## monoclinic BaMgAg₂Au₃ (space group C2)
r²SCAN results
volume: 21 Å³/atom

## rhombohedral La₂NiVO₆ (space group R-3)
HSE06 results
remark: not the ground state
volume: 12 Å³/atom

## orthorhombic ordered In₀.₆Ga₀.₄As₀.₆Sb₀.₄ (space group Imm2), under uniaxial strain of -1.5% in the [010] direction
r²SCAN results
volume: 28 Å³/atom

## orthorhombic sulfurous anhydride (space group Aea2), under uniaxial strain of -0.8% in the [100] direction
HSE06+D3 results
remark: doubtful: two programs disagree under rev-vdW-DF2
volume: 19 Å³/atom
measured: unstrained SO2 (Aea2): volume = 18.45 Å³/atom (143 K, diffraction)

## monoclinic Cd₃Mg₃Se₂Te₄ (space group Cm)
GGA-PBEsol results
volume: 31 Å³/atom

## monoclinic B₂Al₁₀AsP₇Sb₄ (space group Cm)
SevenNet-0 (machine-learned potential) results
volume: 23 Å³/atom

## tetragonal ordered Al₀.₈Ga₀.₂Sb (space group I-4)
LDA results
volume: 28 Å³/atom

## orthorhombic SrNiPb₂ (space group Cmcm), 1.5 GPa
vdW-DF-cx results
volume: 25 Å³/atom

## orthorhombic Ba₂InP₂ (space group Cmc2₁), biaxially strained by +1.5% in the (001) plane
GGA-PBEsol results
volume: 31 Å³/atom

## monoclinic ordered Rh₅Sn₀.₅Ge₂.₅ (space group Pm)
r²SCAN results
volume: 14 Å³/atom

## Mn2C (space group Pnnm)
MACE-MPA-0 (machine-learned potential) results
volume: 9 Å³/atom

## orthorhombic RbTe (space group Pbam)
MACE-MPA-0 (machine-learned potential) results
volume: 43 Å³/atom

## orthorhombic ordered W₀.₂₅Mo₀.₇₅O₂ (space group Immm)
GGA-PBEsol results
volume: 11 Å³/atom

## tetragonal MgAu₂F₁₂ (space group P-4m2)
SevenNet-l3i5+D3(BJ) (machine-learned potential) results
remark: doubtful: it relaxed to a cell whose proportions differ from the given one's by over 8%
volume: 17 Å³/atom

## tetragonal Hf₃FeIr₂ (space group P4/mmm), biaxially strained by -1.2% in the (001) plane
r²SCAN results
volume: 17 Å³/atom

## triclinic Ag₅Al₄ (space group P-1), under uniaxial strain of -0.75% in the [001] direction
EAM (force field) results
volume: 17 Å³/atom

## tetragonal WNi₄Ag₃ (space group I4/mmm)
GGA-PBEsol results
volume: 13 Å³/atom

## orthorhombic Pd₇PbSb₂ (space group Fmmm)
GGA-PBEsol results
remark: doubtful: it relaxed to a cell whose proportions differ from the given one's by over 8%
volume: 18 Å³/atom

## tetragonal CdInGaGeN₄ (space group I-4), under uniaxial strain of -2% in the [100] direction
GGA-PBEsol results
volume: 13 Å³/atom

## Ta16AlGa (space group C2/m), at 7.5 GPa
r²SCAN results
volume: 17 Å³/atom

## tetragonal Fe₇InCN (space group P4/nmm)
MACE-MPA-0 (machine-learned potential) results
volume: 11 Å³/atom

## Ge13SiC2 (space group Cm), -3% uniaxial strain along [001]
HISS results
volume: 19 Å³/atom

## rhombohedral sodium metagallate (space group R-3m)
LDA results
volume: 12 Å³/atom
measured: NaGaO2 (Pna21): volume = 13.12 Å³/atom (diffraction)

## hexagonal NbCo₂ (space group P6₃/mmc), biaxially strained by -4.5% in the (10-10) plane
GGA-PBEsol results
volume: 12 Å³/atom
measured: unstrained NbCo2 (Fd-3m): volume = 12.95 Å³/atom (diffraction)